Task: estimate the HSE06+D3 result for W₂Al₃Bi₃Se₁₃ (P312).
Answer: calculated min. direct gap 1.35 eV, calculated band gap including spin-orbit coupling 0.85 eV, volumetric mass density 7.29 g/cc and decomposition energy ΔEd (compound minus competing phases) 72 meV atom⁻¹

Q: What does HSE give for ThHfO4 (C2/c)?
A: The calculated min. direct gap is 6.51 eV.

Task: estimate the HSE result for tetragonal MnLiO₂ (I4₁/amd).
Answer: calculated min. direct gap 3.56 eV, volumetric mass density 4.24 g/cc and decomposition energy ΔEd (compound minus competing phases) 7 meV atom⁻¹
When MnLiO2 (orthorhombic, Pmmn) is measured, the density is 4.2 g/cm³.

Task: estimate the r²SCAN+D4 result for GaSi₇Te₂ (Cmc2₁).
Answer: calculated min. direct gap 0.68 eV

Task: estimate the HSE result for SnBeMgO₄ (Pnma).
Answer: calculated min. direct gap 4.88 eV, volumetric mass density 5.16 g/cc and decomposition energy ΔEd (compound minus competing phases) -18 meV atom⁻¹

Task: estimate the HSE result for forsterite (Mg₂SiO₄) (Pnma).
Answer: calculated min. direct gap 6.70 eV
Measurements on it find a band gap of 8.8 eV (forsterite).

Task: estimate the HSE result for HfThSi₂O₈ (C2/c).
Answer: calculated min. direct gap 7.16 eV and calculated band gap including spin-orbit coupling 7.10 eV

Task: estimate the HSE result for CdZnGe2O6 (R-3).
Answer: calculated min. direct gap 4.00 eV and calculated band gap including spin-orbit coupling 3.82 eV

Q: What does HSE give for SnSe₂ (P6₃mc)?
A: The calculated min. direct gap is 0.84 eV and the calculated band gap including spin-orbit coupling is 0.74 eV.
Experiment gives SnSe2 (CdI2 type, P-3m1) a smallest direct gap of 1.97 eV (single crystal, 77 K, allowed direct transitions, optical absorption edge). Experiment gives SnSe2 (trigonal, P-3m1) a band gap of 0.97 eV (indirect).

Task: estimate the HSE result for YLiH₄ (Pban).
Answer: calculated min. direct gap 3.67 eV and calculated band gap including spin-orbit coupling 3.29 eV

Task: estimate the HSE result for AlYAs₂ (P3m1).
Answer: calculated min. direct gap 1.59 eV and calculated band gap including spin-orbit coupling 0.86 eV

Task: estimate the HSE result for LiMo3Re3Te8 (P1).
Answer: calculated min. direct gap 1.26 eV

Task: estimate the HSE result for Ta₄CdCa₃O₁₄ (R3̄m).
Answer: calculated min. direct gap 4.47 eV

Task: estimate the HSE result for Zn₂Cd₂PSe₂I (Pc).
Answer: calculated min. direct gap 2.14 eV and calculated band gap including spin-orbit coupling 2.02 eV

Task: estimate the HSE result for scheelite-type ZnSrF₄.
Answer: calculated min. direct gap 7.61 eV

Q: What does HSE06+D3 give for W₇S₃₀ (P1)?
A: The calculated min. direct gap is 2.50 eV, the calculated band gap including spin-orbit coupling is 2.22 eV, the volumetric mass density is 4.65 g/cc and the decomposition energy ΔEd (compound minus competing phases) is 39 meV atom⁻¹.

Task: estimate the HSE result for ordered WSe₁.₅S₀.₅ (Cmce).
Answer: calculated min. direct gap 1.89 eV and calculated band gap including spin-orbit coupling 1.58 eV

Q: What does HSE give for Ga₂Zn₂O₅ (R3m)?
A: The calculated min. direct gap is 2.98 eV and the calculated band gap including spin-orbit coupling is 2.97 eV.

Task: estimate the r²SCAN result for Ag₂SO₂ (P2₁3).
Answer: calculated min. direct gap 1.16 eV

Task: estimate the r²SCAN result for TaHf₅Rb₂N₉ (Cm).
Answer: calculated min. direct gap 2.72 eV

Task: estimate the HSE result for ZnCdBa₂Te₄ (I4̄2m).
Answer: calculated min. direct gap 1.81 eV and calculated band gap including spin-orbit coupling 1.44 eV

Task: estimate the HSE result for AlBaGeN₃ (Cc).
Answer: calculated min. direct gap 4.18 eV, calculated band gap including spin-orbit coupling 4.18 eV, volumetric mass density 5.68 g/cc and decomposition energy ΔEd (compound minus competing phases) 19 meV atom⁻¹

Q: What does HSE give for TaAlPbSrO₆ (F4̄3m)?
A: The calculated min. direct gap is 5.16 eV and the calculated band gap including spin-orbit coupling is 4.34 eV.

Task: estimate the HSE result for Pb₃O₄ (P4₂/mbc).
Answer: calculated min. direct gap 2.16 eV

Q: What does r²SCAN give for ZrO₂ (R3̄)?
A: The calculated min. direct gap is 4.50 eV.
In the lab, ZrO2 (monoclinic, P21/c) shows a smallest direct gap of 5.3 eV (electron energy loss spectroscopy).

Task: estimate the HSE result for Ca₄Sr₂OF₁₀ (R3̄m).
Answer: calculated min. direct gap 6.37 eV

Task: estimate the HSE result for GaBH₄ (F4̄3m).
Answer: calculated min. direct gap 4.44 eV

Q: What does HSE give for TaNaCs₂Te₄ (I4̄2m)?
A: The calculated min. direct gap is 2.03 eV.

Q: What does HSE give for ZnMgCa₂As₂Se (R3m)?
A: The calculated min. direct gap is 1.96 eV and the calculated band gap including spin-orbit coupling is 1.81 eV.

Q: What does HSE give for CsAsSe₂ (C2/c)?
A: The calculated min. direct gap is 2.68 eV and the calculated band gap including spin-orbit coupling is 2.49 eV.

Q: What does HSE give for Zn2SiO4 (Pbca)?
A: The calculated min. direct gap is 4.65 eV.
Experimentally, Zn2SiO4 (willemite, R-3) has a band gap of 5.4 eV.

Q: What does r²SCANh give for Rb₄SiO₄ (I4̄)?
A: The calculated min. direct gap is 3.73 eV, the calculated band gap including spin-orbit coupling is 3.59 eV, the volumetric mass density is 3.87 g/cc and the decomposition energy ΔEd (compound minus competing phases) is 61 meV atom⁻¹.